DFT results

The (101) surface plane of Hg2SiTe4 (space group I-42m, No. 121) (11.1 Å slab) was studied in HISS, where its calculated lowest direct band-gap energy E_dir equals 2.224 eV.

Within HSEsol, the (100) surface plane of ZnAcAsO (space group P4/nmm, No. 129) (6.2 Å slab) is found to have a calculated lowest direct band-gap energy E_dir of 1.265 eV.

Within r²SCAN, the (010) surface plane of AlGa2P3 (space group Cc, No. 9) (17.3 Å slab) is found to have a calculated lowest direct band-gap energy E_dir of 2.021 eV.

Within HSE, the (11-20) surface plane of CdK2Cs2P2 (space group R-3m, No. 166) (11.5 Å slab) is found to have a calculated lowest direct band-gap energy E_dir of 1.064 eV.

Within N12-SX, the (11-20) surface of Cd3Hg2SeTe4 (space group R3m) (9.1 Å film) is found to have a calculated lowest direct band-gap energy E_dir of 1.714 eV.

Within HSE, the (010) surface of Bi2InS4Cl (space group C2/m) (3.9 Å film) is found to have a calculated lowest direct band-gap energy E_dir of 3.300 eV.

Within HSE, the (110) surface plane of cadmium(II) fluoride (space group P4_2/mnm, No. 136) (18.1 Å slab) is found to have a calculated lowest direct band-gap energy E_dir of 4.413 eV. Experiment gives bulk CdF2 (Fm-3m) a smallest direct gap of 8.7 eV.

Within HSE, MoYN3 (space group C2/c, No. 15) is found to have a calculated lowest direct band-gap energy E_dir of 3.216 eV.

Within r²SCAN, Al3InP2Sb2 (space group R3m, No. 160) is found to have a calculated lowest direct band-gap energy E_dir of 0.898 eV.

Pb2UTeO8 (space group P2_1/c, No. 14) was studied in r2SCAN+rVV10, where its calculated lowest direct band-gap energy E_dir equals 1.984 eV.

Within HSE12+SOC, the (10-10) surface plane of MgBa2F6 (space group P-3m1, No. 164) (19.9 Å slab) is found to have a calculated lowest direct band-gap energy E_dir of 7.292 eV.

AlGa3InP5 (space group Cm, No. 8) was studied in r2SCAN+D4, where its calculated lowest direct band-gap energy E_dir equals 1.729 eV.

The (100) surface plane of Ga2BAs3 (space group I-4m2, No. 119) (7.5 Å slab) was studied in HISS, where its calculated lowest direct band-gap energy E_dir equals 1.630 eV.

Within HSE, the (100) surface plane of Zn2Hg3Te5 (space group C2, No. 5) (10.0 Å slab) is found to have a calculated lowest direct band-gap energy E_dir of 2.003 eV.

Within HISS, the (100) surface plane of SnGe4C (space group I-4m2, No. 119) (d_slab = 3.8 Å, hydrogen termination) is found to have a calculated lowest direct band-gap energy E_dir of 1.045 eV.

The (11-20) surface of K3Cl2I (space group P-3m1) (11.4 Å film) was studied in HSE, where its calculated lowest direct band-gap energy E_dir equals 4.516 eV.